Computed values

At the r2SCAN+rVV10 level, Sb₄Te₃ in R3̄m shows a V/N of 32.2 Å^3/atom. According to r2SCAN+D3(BJ)-ATM, C₁₈H₁₄O₂S₂ in P1̄ (2 GPa) has a V/N of 9.2 Å^3/atom. In experiments on C18H14O2S2 (P-1) at ambient pressure, the volume is 10.94 Å³/atom (293 K, diffraction). According to DFT-r2SCAN, ZnSi₂O₅ in C2/c has a V/N of 9.9 Å^3/atom. According to DFT-r2SCAN, Pt2Pb5 in R-3m has a V/N of 27.0 Å^3/atom. At the MACE-MPA-0 (machine-learned potential) level, Ba3Sc2Cu2O5S2 in I4/mmm (+1% biaxial strain in the (110) plane) shows a V/N of 17.3 Å^3/atom. At the PET-MAD-S 1.6 (machine-learned potential) level, Y₂AuCu intermetallic in Pmc2₁ shows a V/N of 22.8 Å^3/atom. At the DFT-r2SCAN level, CsCr₅Se₈ (cesium chromium selenide) in C2/m (0.5 GPa) shows a V/N of 22.2 Å^3/atom. According to r2SCAN+D3(BJ), 3R-InSe ([11̄00] axis strained uniaxially by -1%) has a V/N of 29.4 Å^3/atom. According to DFT-PBEsol, Mn₄GaAlN₂ (manganese gallium aluminum nitride) in P6̄m2 has a V/N of 10.4 Å^3/atom. According to BEEF-vdW, WC-type MoC ([11̄00] axis strained uniaxially by -1%) has a V/N of 10.4 Å^3/atom. According to SG4, ZnPbTe₂ (zinc lead telluride) in P4/mmm has a V/N of 28.1 Å^3/atom. At the DFT-PBEsol level, Hf3ZrPd4Ge4 in Cm (-1% uniaxial strain along [100]) shows a V/N of 17.0 Å^3/atom. At the DFT-PBEsol level, Mg₂HgS₂Te in P3m1 ([0001] axis strained uniaxially by +1%) shows a V/N of 26.6 Å^3/atom. According to SevenNet-0 (machine-learned potential), MgAu2Zn6 in C2/m has a V/N of 16.7 Å^3/atom. At the DFT-HSE06 level, Hf4MoN4 in I4/m shows a V/N of 12.3 Å^3/atom. At the SG4 level, Sc₄PtNi₂Al intermetallic in R3̄m shows a V/N of 16.9 Å^3/atom. At the DFT (LDA) level, Al₂Ir₂FeMnNb₂ in P4̄m2 shows a V/N of 13.6 Å^3/atom. At the DFT-PBEsol level, NaMoW2Se3 in P21/m shows a V/N of 20.7 Å^3/atom. At the rev-vdW-DF2 level, P₄S₃ in R3̄m shows a V/N of 18.1 Å^3/atom. Experiment gives P4S3 (Pnma) a volume of 24.29 Å³/atom (diffraction). At the DFT-PBEsol level, Ti₂Co₂In intermetallic in P4/mbm shows a V/N of 14.1 Å^3/atom. According to rVV10, C₃H₃BrO₂ in Cmc2₁ (1 GPa) has a V/N of 11.0 Å^3/atom. When C3H3BrO2 (Cmc21) at ambient pressure is measured, the volume is 12.01 Å³/atom (100 K, diffraction). At the DFT-PBEsol level, TiVMo₂O₆ (titanium vanadium molybdenum oxide) in R3 ([0001] axis strained uniaxially by +1%) (remark: doubtful) shows a V/N of 10.2 Å^3/atom. At the MACE-MPA-0+D3(BJ) (machine-learned potential) level, H₄Hg₂As₂BrCl in Pmm2 shows a V/N of 22.1 Å^3/atom. At the DFT-PBEsol level, Zr₂NbSb (zirconium niobium antimonide) in Ama2 shows a V/N of 20.1 Å^3/atom. At the DFT-r2SCAN level, NiGa₂ intermetallic in P4/mmm shows a V/N of 14.9 Å^3/atom. According to DFT-PBEsol, Zn₃Mg₂SSe₄ in R3m has a V/N of 23.2 Å^3/atom. At the DFT-HSE06 level, CdAl4SbAs3Se in Pm (+0.75% biaxial strain in the (100) plane) shows a V/N of 25.4 Å^3/atom. At the DFT-PBEsol level, BaFeNiP₂ (barium iron nickel phosphide) in F222 shows a V/N of 17.5 Å^3/atom. At the r2SCAN+rVV10 level, Fr₂PtH₄ (francium platinum hydride) in I4/mmm shows a V/N of 24.6 Å^3/atom. According to DFT-PBEsol, Ba₂SrI₆ (barium strontium iodide) in P6̄2m ([112̄0] axis strained uniaxially by +0.8%) has a V/N of 38.6 Å^3/atom. According to DFT-PBEsol, Ti₂Ni₅ intermetallic in R3̄m has a V/N of 11.9 Å^3/atom. At the GFN1-xTB (tight binding) level, GaAl₃As₄ (gallium aluminum arsenide) in R3m ((0001) plane strained biaxially by -1%) shows a V/N of 22.0 Å^3/atom.